Computed values

Calculations on Bi substituting for Ge in Ge3N4 [I-43d] (1 in 12) with RPBE (remark: doubtful: the moment doesn't fit the electron count, so bands are partly filled on this k-mesh) yield a calculated largest gap near EF of 0.250 eV and a calculated E_gap (HOMO-LUMO) of 0.000 eV.
Calculations on Ge substituting for Co in 2H-AgCoO2 [P63/mmc] (1 in 8) with r2SCANh yield a calculated largest gap near EF of 1.687 eV and a calculated E_gap (HOMO-LUMO) of 0.000 eV.
Calculations on S substituting for Sb (site 5 of 5) in InAl4Sb5 [Cm] (1 in 15) with DFT-HSE06 yield a calculated largest gap near EF of 0.516 eV and a calculated E_gap (HOMO-LUMO) of 0.000 eV.
Calculations on tetragonal hafnium silicate (HfSiO4) [I41/amd] with DFT-PBE yield a calculated largest gap near EF of 5.319 eV and a calculated E_gap (HOMO-LUMO) of 5.319 eV. Experimentally, HfSiO4 (amorphous) has a band gap of 6.0 eV.
Calculations on Li2InAlS4 [I-4] with DFT-HSE06 yield a calculated largest gap near EF of 3.950 eV and a calculated E_gap (HOMO-LUMO) of 3.950 eV.
Calculations on Pb-site Al in tetragonal PZT 50/50 (Pb2ZrTiO6) [P4mm] (1 of 6 replaced) with DFT-PBEsol yield a calculated largest gap near EF of 2.345 eV and a calculated E_gap (HOMO-LUMO) of 0.000 eV.
With DFT-PBEsol, we obtain for SiGe [P3m1] a calculated largest gap near EF of 0.342 eV and a calculated E_gap (HOMO-LUMO) of 0.342 eV. In the lab, Si0.5Ge0.5 (alloy, amorphous) shows an optical gap of 1.43 eV (film, hydrogenated a-Si,Ge:H, about 50 at.% Ge, magnetron sputtered, Tauc plot).
Calculations on Zn-site In in tetragonal ordered Mg0.8Zn0.2O [I4/m] (1 of 4 replaced) with PBE+D3(BJ) yield a calculated largest gap near EF of 2.465 eV and a calculated E_gap (HOMO-LUMO) of 0.000 eV.
With DFT (LDA), we obtain for cubic RbCdF3 [Pm-3m] a calculated largest gap near EF of 2.891 eV and a calculated E_gap (HOMO-LUMO) of 2.891 eV.
With DFT-PBE, we obtain for Rh2O3(II)-type indium oxide a calculated largest gap near EF of 0.956 eV and a calculated E_gap (HOMO-LUMO) of 0.956 eV. When In2O3 (cubic, Ia-3) is measured, the band gap is 2.8 eV.
With DFT-PBE, we obtain for a neutral Ga-on-Al antisite (site 1 of 5) in GaAl5N6 [Cm] (36-atom cell) a calculated largest gap near EF of 3.942 eV and a calculated E_gap (HOMO-LUMO) of 3.942 eV.
Calculations on orthorhombic ordered WS1.5Se0.5 [Pmm2] with DFT (LDA) yield a calculated largest gap near EF of 0.913 eV and a calculated E_gap (HOMO-LUMO) of 0.913 eV.
With DFT-PBE, we obtain for Cd substituting for In in CuPt-ordered InGaP2 [R3m] (1 in 7) a calculated largest gap near EF of 0.487 eV and a calculated E_gap (HOMO-LUMO) of 0.000 eV. When undoped InGaP2 (CuPt-ordered, R3m) is measured, the band gap is 1.8 eV (298 K, spontaneously ordered sample, approximate value).
Calculations on O substituting for F (next to 1 Co) in NaCoF4 [Cmmm] (6.25% O) with DFT-HSE06 (remark: doubtful) yield a calculated largest gap near EF of 3.103 eV.
Calculations on S-site As in trigonal WSSe [P-3m1] (1 of 8 replaced) with GFN1-xTB (tight binding) yield a calculated largest gap near EF of 0.416 eV and a calculated E_gap (HOMO-LUMO) of 0.000 eV. In the lab, WSSe (P3m1) shows an optical gap of 1.84 eV (film, 1 layer, photoluminescence band centre).
Calculations on a neutral P antisite on the B site (next to 2 N) in orthorhombic B3NP2 [Imm2] (30 atoms/cell) with HSE06@PBE yield a calculated largest gap near EF of 1.812 eV and a calculated E_gap (HOMO-LUMO) of 1.812 eV.